First-principles data

tetragonal tantalum cobalt boride Ta2CoB2 in P4/mbm was studied in DFT (PBE), where its formation energy equals -0.65 eV atom⁻¹. Within hybrid DFT (HSE06), orthorhombic NaScSe2O6 in Pnma ([010]–[100] shear strain: +6.75%) is found to have a theoretical Eg^dir of 5.289 eV. Measurements on unstrained NaScSe2O6 (Pnma) find an optical gap of 5.5 eV (298 K, UV-vis diffuse reflectance). Within DFT (PBEsol), CdCuO2 in P-4m2 is found to have a calculated density of 7.358 g/cc, a nearest-neighbor distance averaged over all atoms of 2.020 Å, an a of 3.797 Å, a unit-cell edge length c of 3.256 Å and an average of the 4 shortest interatomic distances from the Cu site of 1.928 Å. CsPtGe3 in I4mm was studied in PET-OMat-S (machine-learned potential), where its elastic constant C44 equals 33.04 GPa.